## tetragonal LaMn4Al8 in I4/mmm
r²SCAN results
remark: metallic, and in good metals electrons carry most of the heat
bulk/shear modulus ratio: 1.20
longitudinal sound velocity: 6.41 km s⁻¹
transverse acoustic velocity: 4.02 km s⁻¹
mean sound velocity vm: 4.43 km s⁻¹
ΘD: 521 K
amorphous limit of the lattice thermal conductivity: 1.3 W/m-K

## monoclinic TlTaOCl4 in C2
r2SCAN+rVV10 results
minimum Ta–O interatomic distance: 1.83 Å
minimum Ta–Cl interatomic distance: 2.38 Å
minimum Tl–Cl interatomic distance: 3.20 Å

## triclinic C6H16Br6N4O4Re in P-1
r2SCAN+rVV10 results
E above hull: 142 meV/atom
cohesive energy per atom: 4.06 eV per atom
mass density: 3.11 g cm⁻³
formation energy per atom including spin-orbit coupling: -0.516 eV per atom

## Mn2Cr(PO4)3 in C2/c
r2SCAN+U results
electron effective mass m* parallel to the reciprocal axis a*: 0.85 m_e
effective electron mass in the b direction: 2.3 m_e
electron effective mass along the c axis: 2.8 m_e

## hexagonal TbInO3 in P63cm
r²SCAN results
average volume per atom: 14.1 Å3/atom
experiment: volume = 14.14 Å³/atom (273 K, diffraction)

## NaCHN4·H2O in Pmma
r2SCAN+rVV10 shifted to the HSE06 gap results
static refractive index n(0): 1.62
ion-clamped dielectric constant: 2.61
index of refraction at 589 nm: 1.64
long-wavelength birefringence: 0.266
Δn at 589 nm: 0.281
reciprocal dispersive power: 47

## SrAg2Sn2 in I4/mmm
r²SCAN results
shear modulus μ: 14.6 GPa
modulus of elasticity in tension: 40.3 GPa
transverse contraction ratio: 0.38
mass density: 6.96 g cm⁻³
incompressibility K: 54.4 GPa
universal anisotropy factor AU: 0.66

## tetragonal TbCu2Ge2 in I4/mmm
r²SCAN results
imaginary part of the dielectric constant due to interband transitions at 0.5 eV: 22
imaginary part of the dielectric constant due to interband transitions at 0.75 eV: 20
imaginary part of the dielectric constant due to interband transitions at 1 eV: 26
imaginary part of the dielectric constant due to interband transitions at 1.25 eV: 27
imaginary part of the dielectric constant due to interband transitions at 1.5 eV: 26
imaginary part of the dielectric constant due to interband transitions at 2 eV: 15

## trigonal CsAgFe2Br8 in P-3
r2SCAN+U+rVV10 results
Vzz(Cs): 0.36 ×10²¹ V/m²
quadrupole asymmetry parameter for cesium: 0.05
absolute value of eQV_zz/h at the cesium nucleus: 0.030 MHz
highest ν_NQR(Cs): 0.006 MHz
Vzz(Ag): -0.62 ×10²¹ V/m²
quadrupole asymmetry parameter for silver: 0.19

## orthorhombic V4AlSn in Cmmm
r²SCAN results
3d-projected electron count per V site in the occupied bands: 4.0
occupied V 3d band center relative to the Fermi level: -1.27 eV
3p-projected electron count per Al site in the occupied bands: 2.4
occupied Al 3p band center relative to the Fermi level: -2.81 eV
5s-projected electron count per Sn site in the occupied bands: 1.3
occupied Sn 5s band center relative to the Fermi level: -8.29 eV

## trigonal KBaUBr6 in P-31c
HSE results
computed minimum vertical gap between the valence and conduction bands: 3.20 eV

## rhombohedral PmBN2 in R-3c
r2SCAN shifted to the HSE06 gap results
remark: 4f levels left out
absorption threshold for vertical transitions at α = 1 μm⁻¹: 3.48 eV
computed onset–gap separation (E_onset − E_gap): 0.21 eV
absorption threshold for vertical transitions at α = 10 μm⁻¹: 4.27 eV
direct optical absorption coefficient α at λ = 589 nm: 0.00 per μm
ideal solar cell efficiency for a 0.5 μm thick absorber with direct absorption only: 1.4 %